| compound | symmetry | system | theory | remark | result | experiment |
|---|---|---|---|---|---|---|
| tetragonal CKPTi<sub>2</sub> | P4mm | - | PET-MAD-S 1.6 (machine-learned potential) | - | atomic volume 22.0 A^3/atom | - |
| cubic BaCaHf<sub>2</sub>O<sub>6</sub> | Fm-3m | - | rSCAN | doubtful: it includes the strain energy of another functional's geometry | ΔH<sub>f</sub> -3.67 eV per atom | - |
| SnGe | F-43m | - | DFT-PBE | - | atomic volume 30.5 A^3/atom | - |
| tetragonal ordered Ga<sub>0.5</sub>Al<sub>0.5</sub>P | P-4m2 | - | PBE+D3 | - | atomic volume 20.6 A^3/atom | - |
| orthorhombic Co<sub>2</sub>Fe<sub>2</sub>Ni<sub>7</sub>Pt | Pmm2 | +1.5% (001) biaxial strain | PET-OMat-S (machine-learned potential) | - | E<sub>strained</sub> − E<sub>unstrained</sub> 3.390 meV atom⁻¹; mean in-plane stress (negative in compression) 3.088 GPa | - |
| tetragonal ordered Cd<sub>0.5</sub>Hg<sub>0.5</sub>Se | P-4m2 | +1% (001) biaxial strain | WC | without LO-TO splitting | highest-frequency Γ mode without LO–TO splitting 188 cm-1 | - |
| cubic PdPtSi | F-43m | - | DFT-r2SCAN | - | lowest zone-centre optic mode frequency (negative when imaginary) 176.5 cm-1 | - |
| tungsten sulfoselenide (WSeS) | - | sheet | DFT-PBE | doubtful | EA 3.56 eV | - |
| CrBr3 | - | sheet | WC | - | valence band maximum below the vacuum level 6.39 eV | - |
| orthorhombic sodium bismuth sulfide (NaBiS<sub>2</sub>) | Fddd | - | DFT-PBEsol | - | atomic volume 22.9 A^3/atom | - |
| trigonal MgO<sub>6</sub>Zn<sub>5</sub> | P3m1 | +1.5% (10-10) biaxial strain | DFT-PBEsol | - | c-axis lattice parameter 15.83 Å; density 5.150 g/cc; average nearest-neighbour interatomic distance 1.981 Å; minimum distance from Mg to its nearest neighbors 1.966 Å; distance from magnesium to the furthest atom in its first coordination sphere 1.996 Å; relative change in the (10-10) interplanar spacing -1.665 % | - |
| FeNbO4 | I-4m2 | - | vdW-DF-C09 | not the ground state | atomic volume 12.3 A^3/atom | FeNbO4 (P2/c): volume 10.82 Å³/atom (diffraction) |
| cubic spinel germanium nitride | - | - | PET-MAD-S 1.6+D3(BJ) (machine-learned potential) | - | ΔH<sub>f</sub> -0.15 eV per atom | Ge3N4 (phase not stated): formation enthalpy -65.3 kJ/mol (298 K) |
| hexagonal diamond Sn | P63/mmc | - | DFT-r2SCAN | - | density of states at the Fermi level 0.013 states/eV per atom | - |
| orthorhombic ordered W<sub>0.5</sub>Mo<sub>0.5</sub>Si<sub>2</sub> | Cmmm | -1.5% (100) biaxial strain | DFT (LDA) | - | lowest zone-centre optic mode frequency (negative when imaginary) 181.6 cm-1 | - |
| trigonal ordered Sn<sub>0.125</sub>Si<sub>0.875</sub> | P3m1 | +3.6% strain along [0001], no Poisson relaxation | DFT-PBEsol | - | DOS within ~0.2 eV of E<sub>F</sub> 0.138 states/eV per atom; E<sub>strained</sub> − E<sub>unstrained</sub> 15.15 meV atom⁻¹; uniaxial stress σ (positive in tension) 6.010 GPa | - |
| PS<sub>4</sub>Ti | - | sheet | DFT-PBEsol | - | work function φ 4.98 eV | - |
| hexagonal CInNbY | P6<sub>3</sub>mc | at the lattice parameters of ScNbInC | DFT-PBE | - | average nearest-neighbour interatomic distance 2.423 Å; mean distance between the yttrium site and the 3 closest atoms 2.387 Å | - |
| orthorhombic CoFe<sub>4</sub>Ni | Amm2 | - | DFT-PBE | - | net spin moment 2.17 Bohr magnetons per atom | - |
| cubic tantalum carbide (TaC) | F-43m | - | DFT-PBE | without LO-TO splitting | highest-frequency Γ mode without LO–TO splitting 622 cm-1 | - |
| hexagonal B<sub>2</sub>Co<sub>3</sub>Gd | P6/mmm | - | PET-OMat-S (machine-learned potential) | - | atomic volume 11.0 A^3/atom | volume 11.29 Å³/atom (diffraction) |
| Zr6CN3 | R3 | - | PET-OMAD-S (machine-learned potential) | - | Voigt–Reuss–Hill shear modulus 109.2 GPa; VRH Young's modulus 271.2 GPa; elastic constant C<sub>11</sub> 324.7 GPa; elastic constant C<sub>12</sub> 114.5 GPa; elastic constant C<sub>13</sub> 84.94 GPa; elastic constant C<sub>33</sub> 362.1 GPa | - |
| Ba2SbTaO6 | Fm-3m | - | DFT-PBE | - | orientationally averaged effective hole mass (harmonic average) 0.319 mₑ | - |
| trigonal AlCu<sub>2</sub>GaO<sub>4</sub> | P-3m1 | - | GW (G0W0@PBE) | - | calculated band gap E<sub>g</sub> 2.56 eV | CuAl0.5Ga0.5O2 (alloy, R-3m): band gap 2.84 eV (optical absorption) |
| tetragonal Al<sub>8</sub>Co<sub>4</sub>Sc | I4/mmm | +1.6% (110) biaxial strain | PET-OMat-S (machine-learned potential) | - | atomic volume 14.2 A^3/atom | - |
| rhombohedral GeSc<sub>2</sub>Te<sub>4</sub> | R-3m | - | DFT-PBEsol | doubtful | DOS within ~0.2 eV of E<sub>F</sub> 0.945 states/eV per atom | - |
| monoclinic Cu<sub>5</sub>Mn | P2/m | +2.25% uniaxial deformation along [001] | DFT-PBE | - | unit-cell edge length a 4.459 Å; lattice parameter b 2.589 Å; c-axis lattice parameter 6.490 Å; density 8.260 g/cc; average nearest-neighbour interatomic distance 2.575 Å; minimum distance from Cu to its nearest neighbors 2.573 Å | - |
| cubic ordered CdTe<sub>0.75</sub>Se<sub>0.25</sub> | P-43m | - | PBE0 | - | calculated smallest direct gap 2.072 eV | - |
| CuPt-ordered In<sub>0.5</sub>Ga<sub>0.5</sub>Sb | - | - | DFT-PBE | - | lowest zone-centre optic mode frequency (negative when imaginary) 36.21 cm-1 | - |
| NbAs | I41md | +3% uniaxial strain along [100], other dimensions held | DFT-PBE | - | lowest zone-centre optic mode frequency (negative when imaginary) 137.6 cm-1 | - |
| monoclinic Ge<sub>2</sub>Se<sub>3</sub>Sn<sub>4</sub>Te<sub>3</sub> | P2/m | under 8 GPa | DFT (LDA) | - | calculated band gap E<sub>g</sub> 0.00 eV | - |
| rhombohedral CaO<sub>4</sub>Zn<sub>3</sub> | R3m | - | DFT-r2SCAN | - | orientationally averaged effective hole mass (harmonic average) 1.084 mₑ | - |